Computed values

[HSE06] orthorhombic MnFe₆Al₅ in Cmmm: calculated band gap E_g = 0.0 eV
[r2SCAN] orthorhombic Y₂CuTe(100) slab in Cmcm, 8.1 Å thick: calculated band gap E_g = 0.0 eV
[HSE06] monoclinic Nb₈NiPt₃ in C2/m: calculated band gap E_g = 0.0 eV
[PBEsol] tetragonal ZnCN₂ in I4̄2d: calculated band gap E_g = 3.5 eV [expt.: band gap 4.32 eV (indirect gap)]
[HISS] orthorhombic MgSnN₂(100) slab in Pna2₁, 11.8 Å thick: calculated band gap E_g = 1.8 eV [expt.: bulk MgSnN2 (alloy, Fm-3m): band gap 2.3 eV]
[HSEsol] trigonal ordered Mg₀.₂₅Zn₀.₇₅S₀.₂₅Se₀.₇₅(112̄0) slab in P3m1, 7.9 Å thick: calculated band gap E_g = 3.3 eV
[OFR2] rhombohedral ordered Cd₀.₈Zn₀.₂S₀.₈Se₀.₂ in R3m: calculated band gap E_g = 1.1 eV
[SOGGA] RbK4F5, (110) film, about 11 Å thick ({321} on the underlying cubic axes), with Na for the outermost K: calculated band gap E_g = 4.5 eV